Simulation summary

- Nd2ZnO4 (I4/mmm): SevenNet-0 (machine-learned potential) (remark: without LO-TO splitting) highest zone-center phonon frequency 681 cm-1
- ScAg<sub>2</sub>In (Fm-3m, No. 225): rVV10 volume 19.8 Å³/atom; vs expt.: volume = 18.97 Å³/atom (diffraction)
- delafossite copper tantalum nitride (R-3m, No. 166), -1.6% (10-10) biaxial strain: PBE hole mass (harmonic mean over directions) 0.321 m_e, energy relative to the unstrained cell 10.67 meV/atom, mean in-plane stress, positive in tension -8.072 GPa
- VSn4S9Se (P3m1): r2SCAN (remark: doubtful: it includes the strain energy of another functional's geometry) formation energy -0.57 eV/atom
- Sn<sub>4</sub>C<sub>3</sub>Ge (P-4m2, No. 115): PBEsol bulk modulus 102 GPa
- GeSe (P63mc): GW (G0W0 from PBEsol) theoretical smallest direct gap 1.645 eV; vs expt.: GeSe (orthorhombic layered, Pnma): smallest direct gap = 1.21 eV (300 K, photoreflectance)
- Sc<sub>2</sub>Mo<sub>4</sub>Al<sub>3</sub>C<sub>3</sub> (Cmcm, No. 63): LDA density of states within about 0.4 eV of the Fermi level 0.577 states/eV per atom
- ordered Hf<sub>0.5</sub>Zr<sub>0.5</sub>Se<sub>3</sub>, 2D slab, +3% in-plane biaxial strain: PBE (remark: doubtful) ionization energy 5.30 eV